mBEEF gives Mg4ZnSe5 [R3m] an effective mass of electrons of 0.23 mₑ.

EAM (force field) gives TaPt [P4/mmm] (remark: doubtful: it relaxed to a cell whose proportions differ from the given one's by over 8%) a C11 of 350.8 GPa, a C12 of 91.98 GPa, a C13 of 151.4 GPa, a C33 of 243.7 GPa and a C44 of 40.60 GPa.

GGA-PBEsol gives SrSnF6 [P312, trigonal] (remark: without LO-TO splitting) a highest Γ-point phonon frequency of 570 cm-1.

r²SCAN predicts that Ca2Ir2GaSi [P4mm, tetragonal] has a ρ0λ along c of 28.40 10⁻¹⁶ Ω m².

vdW-DF-cx predicts that CoI3 [R-3] has a computed Eg of 0.48 eV.

HSE predicts that HgCd3Te4 [Amm2, orthorhombic] has a ρ of 6.155 g/cc, an average nearest-neighbor distance ⟨dNN⟩ of 2.841 Å, a lattice parameter a of 4.647 Å, a lattice parameter b of 9.285 Å, a unit cell dimension c of 13.11 Å and an average Cd-site bond length (4 nearest neighbors) of 2.841 Å.

HSE predicts that PdZn7 [Fm-3m] has a V/N of 14.5 Å^3/atom.

r²SCAN predicts that Ta3AlC2 [P63/mmc] (+1% uniaxial strain along [1-100]) has a V/N of 13.3 Å^3/atom. Measurements on unstrained Ta3AlC2 (P63/mmc) find a volume of 13.32 Å³/atom (293 K, diffraction).

GGA-PBEsol gives Co4Al3Ge [P4/mmm, tetragonal] (under biaxial strain of -3% in the (001) plane, other dimensions fixed) a lowest ω_opt(Γ) (< 0 if imaginary) of 125.1 cm-1.

rSCAN gives Zr3Sn [Pm-3m, cubic] a V/N of 22.2 Å^3/atom. In the lab, Zr3Sn (Pm-3n) shows a volume of 22.31 Å³/atom (diffraction).

r²SCAN gives Sr4ZnIn [P4/mmm, tetragonal] (uniaxial [001] strain of +2.4%) a V/N of 39.5 Å^3/atom.

HSEsol gives MgAuPtAl [F-43m, cubic] (cell parameters taken from MgRhPtAl) a computed Eg of 0.00 eV.

PBEsol+D3 gives PNO2F6 [Cmmm, orthorhombic] (pressurized to 0.5 GPa) (remark: doubtful: it relaxed to a cell whose proportions differ from the given one's by over 8%; without LO-TO splitting) a highest Γ-point phonon frequency of 2367 cm-1.

r²SCAN predicts that La2Ag2O5 [C2/m] (-4.5% biaxial strain in the (100) plane, other dimensions held) has a N(E) within ~0.2 eV of EF of 0.247 states/eV per atom, a strain-induced change in total energy of 70.85 meV/atom and an average in-plane normal stress (+ tensile, − compressive) of -18.50 GPa.

GGA-PBEsol predicts that Ag2ZnSiSSe3 [Cm] (remark: without LO-TO splitting) has a highest Γ-point phonon frequency of 457 cm-1.

r²SCAN gives GaAlSSe2 [Cc, monoclinic] ((001) plane strained biaxially by -3%) a computed Eg (direct) of 2.761 eV.

vdW-DF-C09 predicts that AgH4MoNSe4 [I-4, tetragonal] has an effective mass of electrons of 2.09 mₑ.

DFT-LDA gives HfTiMnRh [P4mm, tetragonal] a lowest ω_opt(Γ) (< 0 if imaginary) of 111.6 cm-1.

HSE predicts that MgLaCu2 [Fm-3m, cubic] has a computed Eg of 0.00 eV.

r²SCAN predicts that HfPdIn [Cmcm, orthorhombic] has a N(E) within ~0.2 eV of EF of 0.537 states/eV per atom, an isotropically averaged Drude plasma energy of 4.014 eV and a directionally averaged resistivity–mean free path product of 14.96 10⁻¹⁶ Ω m².

GGA-PBEsol gives TiWVC3 [P3m1, trigonal] a lowest ω_opt(Γ) (< 0 if imaginary) of 119.2 cm-1.

evGW0@PBEsol gives Hf2TiGeO8 [C222, orthorhombic] (cell parameters taken from Hf2SnGeO8) a computed Eg (direct) of 5.455 eV.

r2SCAN+D3(BJ) gives BiAs3S6 [Pmc21] a direction-averaged hole mass mh (harmonic mean) of 0.974 mₑ and a maximum phonon frequency at Γ (simulation cell) of 384.8 cm-1.

HSE gives YRh2Sn [I4/mmm, tetragonal] ([110]–[001] shear strain: +1.5%) a computed Eg of 0.00 eV.

MACE-MPA-0 (machine-learned potential) gives Mg3Zn2S5 [R-3m, rhombohedral] a lowest ω_opt(Γ) (< 0 if imaginary) of 57.35 cm-1.

MS-PBEl gives Sc3InS [Pm-3m, cubic] a N(E) within ~0.2 eV of EF of 0.542 states/eV per atom.

GGA-PBEsol predicts that Ir3Te8 [R-3, rhombohedral] has a N(E) within ~0.4 eV of EF of 0.333 states/eV per atom, a G_VRH of 56.08 GPa, a Hill-averaged Young's modulus of 136.1 GPa, a C11 of 145.6 GPa, a C12 of 42.41 GPa and a C13 of 47.71 GPa.

MACE-MPA-0 (machine-learned potential) predicts that YHfCu4Al2 [P-6m2] (remark: without LO-TO splitting) has a highest Γ-point phonon frequency of 291 cm-1.

GGA-PBEsol gives Mg5SSeTe3 [R3m, rhombohedral] an effective mass of electrons of 0.21 mₑ.

r2SCAN+D3(BJ) gives Ba3Lu4O9 [R32, rhombohedral] an E_form of -3.53 eV atom⁻¹.

MACE-MPA-0 (machine-learned potential) gives BaIrPdO6 [P312, trigonal] ((0001) plane strained biaxially by -2.4%) a V/N of 15.4 Å^3/atom.

PET-OMat-S (machine-learned potential) predicts that Hf4CuN2S [P-6m2, hexagonal] has a G_VRH of 80.28 GPa, a Hill-averaged Young's modulus of 205.8 GPa, a C11 of 264.4 GPa, a C12 of 94.78 GPa, a C13 of 117.4 GPa and a C33 of 226.9 GPa.